Ni2PdCo [No. 160] by GGA-PBEsol -> unit-cell parameter a 2.566 Å, c-axis length 24.50 Å, mass per unit volume 10.09 g/cm^3, mean nearest-neighbour (NN) spacing 2.453 Å, smallest interatomic separation 2.415 Å
BeCsBr3 [No. 36] by r²SCAN -> unit-cell parameter a 7.538 Å, b 14.22 Å, c-axis length 6.285 Å
AlInSbAs [No. 156], substitutional zinc on the aluminum site, 1 in 9 by r²SCAN -> unit-cell parameter a 4.319 Å, c-axis length 7.136 Å, average distance from the dopant site to its 4 nearest neighbors 2.584 Å, ΔV/V (per-atom volumes) -0.346 %
cesium hexafluoroosmate(V) [No. 166] by r²SCAN -> unit-cell parameter a 7.994 Å, c-axis length 7.973 Å, mass per unit volume 4.936 g/cm^3, mean nearest-neighbour (NN) spacing 2.049 Å, average nearest-neighbor distance around Cs (CN = 12) 3.169 Å
Pb7SnS8 [P4/mmm] by r²SCAN -> unit-cell parameter a 5.957 Å, c-axis length 11.91 Å
NiNaO6I [No. 149] by r²SCAN -> unit-cell parameter a 4.935 Å, c-axis length 5.189 Å [measured: a = 4.962, c = 5.148 Å (trigonal, powder diffraction)]
fcc gold, substitutional silver atom, 3.7% Ag by r²SCAN -> unit-cell parameter a 4.122 Å, average distance from the dopant site to its 12 nearest neighbors 2.907 Å, ΔV/V (per-atom volumes) -0.135 %
Ga2Pd3Ba [No. 191] by r²SCAN -> unit-cell parameter a 5.813 Å, c-axis length 3.947 Å
silicon dioxide [No. 72], substitutional vanadium on the silicon site (site 2 of 2), 1 in 12 by HSE -> unit-cell parameter a 5.102 Å, b 10.91 Å, c-axis length 9.030 Å, average distance from the dopant site to its 4 nearest neighbors 1.763 Å, ΔV/V (per-atom volumes) 2.622 %
B20 PtAl [P213], Ga substituting for Pt, 1 in 16 by r²SCAN -> unit-cell parameter a 4.893 Å, average distance from the dopant site to its 7 nearest neighbors 2.732 Å, ΔV/V (per-atom volumes) 0.934 %
V2W2S5Se3 [No. 156], substitutional aluminum on the tungsten site (site 2 of 2), 1 in 6 by rVV10 -> unit-cell parameter a 3.289 Å, c-axis length 24.96 Å, average distance from the dopant site to its 6 nearest neighbors 2.539 Å, ΔV/V (per-atom volumes) 0.797 %
Cs2MgH4 [I4/mmm] by r²SCAN -> unit-cell parameter a 4.293 Å, c-axis length 14.85 Å [measured: a = 4.326, c = 14.76 Å (X-ray and neutron powder diffraction at ambient conditions)]
Sn8La2Mg [No. 65], substitutional antimony on the tin site (site 2 of 3), 1 in 24 by GGA-PBEsol -> unit-cell parameter a 6.602 Å, b 6.606 Å, c-axis length 13.53 Å, average distance from the dopant site to its 12 nearest neighbors 3.364 Å, ΔV/V (per-atom volumes) 0.379 %
CoCr4InSe8 [No. 216] by GGA-PBEsol -> unit-cell parameter a 10.44 Å
CdZnSi2As4 [I-4], Au substituting for Zn, 1 in 8 by r²SCAN -> unit-cell parameter a 5.776 Å, c-axis length 10.92 Å, average distance from the dopant site to its 4 nearest neighbors 2.536 Å, ΔV/V (per-atom volumes) 0.303 %
YPS [No. 129] by r²SCAN -> unit-cell parameter a 3.702 Å, c-axis length 8.497 Å, mass per unit volume 4.333 g/cm^3, mean nearest-neighbour (NN) spacing 2.696 Å, average nearest-neighbor distance around P (CN = 4) 2.618 Å
B4 magnesium selenide, substitutional silicon on the selenium site, 1 in 36 by r²SCAN -> unit-cell parameter a 4.233 Å, c-axis length 6.808 Å, average distance from the dopant site to its 4 nearest neighbors 2.674 Å, ΔV/V (per-atom volumes) 0.408 %
Ga2CoHf6 [No. 189], substitutional molybdenum on the hafnium site (13-fold site), 8.33% Mo by r²SCAN -> unit-cell parameter a 7.664 Å, c-axis length 3.297 Å, average distance from the dopant site to its 13 nearest neighbors 3.058 Å, ΔV/V (per-atom volumes) -2.290 %
magnesium boron nitride [No. 123], substitutional antimony on the magnesium site (5-fold site), 1 in 24 by r²SCAN -> unit-cell parameter a 3.137 Å, c-axis length 7.703 Å, average distance from the dopant site to its 5 nearest neighbors 2.316 Å, ΔV/V (per-atom volumes) 1.597 %
AlY8 [No. 139] by r²SCAN -> unit-cell parameter a 10.78 Å, c-axis length 4.782 Å, mass per unit volume 4.412 g/cm^3, mean nearest-neighbour (NN) spacing 3.429 Å, smallest interatomic separation 3.383 Å
Fe6ZrP4 [No. 187] by r²SCAN -> unit-cell parameter a 6.415 Å, c-axis length 3.470 Å
stannite-type MnCu2GeSe4 by r²SCAN -> unit-cell parameter a 5.679 Å, c-axis length 11.06 Å
Pd9Ta2Te [No. 123], substitutional niobium on the tantalum site, 1 in 4 by r²SCAN -> unit-cell parameter a 3.958 Å, c-axis length 12.21 Å, average distance from the dopant site to its 12 nearest neighbors 2.774 Å, ΔV/V (per-atom volumes) 0.044 %
CrB-type scandium monosilicide, substitutional bismuth on the scandium site, 12.5% Bi by r²SCAN -> unit-cell parameter a 4.068 Å, b 10.03 Å, c-axis length 3.693 Å, average distance from the dopant site to its 7 nearest neighbors 3.023 Å, ΔV/V (per-atom volumes) 4.164 %
PtCoIr2 [No. 99] by GGA-PBEsol -> unit-cell parameter a 2.691 Å, c-axis length 7.420 Å, mass per unit volume 19.73 g/cm^3, mean nearest-neighbour (NN) spacing 2.609 Å, smallest interatomic separation 2.571 Å
beta-MoGe2 [I4/mmm] by r²SCAN -> unit-cell parameter a 3.319 Å, c-axis length 8.190 Å [measured: a = 3.313, c = 8.195 Å (β, X-ray diffraction)]
Y6SiS5 [No. 12] by r²SCAN -> unit-cell parameter a 6.847 Å, b 11.87 Å, c-axis length 6.854 Å, angle β between the conventional lattice vectors a and c 109.4 degrees
VMgO3 [No. 63], substitutional zinc on the vanadium site, 12.5% Zn by r²SCAN -> unit-cell parameter a 5.238 Å, b 10.11 Å, c-axis length 5.207 Å, mean nearest-neighbor distance dNN of the dopant site 1.768 Å, ΔV/V (per-atom volumes) -0.600 %
Pt3Sb2 [No. 72] by r²SCAN -> unit-cell parameter a 6.538 Å, b 11.01 Å, c-axis length 5.362 Å, mass per unit volume 14.26 g/cm^3, mean nearest-neighbour (NN) spacing 2.606 Å, smallest interatomic separation 2.590 Å
Al8Sc3La [No. 8], substitutional hafnium on the scandium site (next to 12 Al, 3 La and 1 Sc), 1 in 9 by r²SCAN -> unit-cell parameter a 9.406 Å, b 5.434 Å, c-axis length 9.497 Å, average distance from the dopant site to its 16 nearest neighbors 3.240 Å, ΔV/V (per-atom volumes) -0.498 %
Si [Ia-3], Rh substituting for Si, 1 in 64 by r²SCAN -> unit-cell parameter a 6.633 Å, average distance from the dopant site to its 4 nearest neighbors 2.340 Å, ΔV/V (per-atom volumes) -0.648 %
Sr2LiSiO4F [No. 11] by GGA-PBEsol -> unit-cell parameter a 6.509 Å, b 5.386 Å, c-axis length 6.910 Å